At the GGA-PBEsol level, TaGe (No. 216) shows a volume of 24.6 Å³ per atom.

At the Stillinger-Weber (force field) level, CdZnSSe (No. 156) shows a volume of 23.8 Å³ per atom.

At the rigid-ion Morse (force field) level, ZrSi2O6 (No. 21) (+2.4% biaxial strain in the (001) plane) shows an energy relative to the unstrained cell of 5.237 meV/atom and a mean in-plane stress, positive in tension of 1.971 GPa.

At the GGA-PBE level, zinc blende InSb (No. 216) (-2% uniaxial strain along [001]) shows an energy relative to the unstrained cell of 1.726 meV/atom and a uniaxial stress, positive in tension of -0.675 GPa.

According to PBE+D3, InGa2Al3N6 (No. 8) (-1.2% biaxial strain in the (010) plane) (remark: doubtful) has a hole mass (harmonic mean over directions) of 0.902 m_e.

At the PET-MAD-S 1.6 (machine-learned potential) level, RuCuAl (No. 216) (remark: without LO-TO splitting) shows a highest zone-center phonon of 287 cm⁻¹.

According to r²SCAN, B2 NiAl (Pm-3m) (at 12 GPa) has a density of states within about 0.2 eV of the Fermi level of 0.374 states/eV per atom, a mean Fermi velocity of 7.876 10⁵ m/s and a melting point of 2508 K. As measured, NiAl (Pm-3m) at ambient pressure has a melting point of 1911 K.

At the rVV10 level, WMo3O12 (No. 6) (+2.4% biaxial strain in the (001) plane, other dimensions held) (remark: without LO-TO splitting) shows a highest zone-center phonon of 1000 cm⁻¹.

According to PBEsol+D3, matlockite-type BaFCl (No. 129) (at 0.5 GPa) has a hole mass (harmonic mean over directions) of 1.401 m_e.

At the GGA-PBE level, Cd4HgS2Te3 (No. 8) shows a volume of 32.0 Å³ per atom.

At the WC level, MgTe (Fm-3m) (remark: doubtful: it includes the strain energy of another functional's geometry) shows an energy relative to the wurtzite structure of -7.65 meV/atom.

According to GGA-PBEsol, LaLuO3 (No. 156) has a static dielectric constant of 21.1. Experiment gives LaLuO3 (perovskite, Pnma) a static permittivity of 22 (single crystal).

At the PBE+U level, Pb3NiTa2O9 (Cm) shows a largest spin moment on one atom of 1.800 μB.

At the MACE-MPA-0 (machine-learned potential) level, FeCuPdNi (No. 25) shows a lowest optical phonon at the zone centre (negative if imaginary) of 86.06 cm⁻¹.

At the GGA-PBEsol level, Mg3CdZn2O6 (No. 8) (+1% biaxial strain in the (001) plane) (remark: doubtful) shows a hole mass (harmonic mean over directions) of 0.965 m_e.

At the GGA-PBEsol level, Ba3ZrTi2O9 (No. 99) shows a formation energy of -3.26 eV per atom.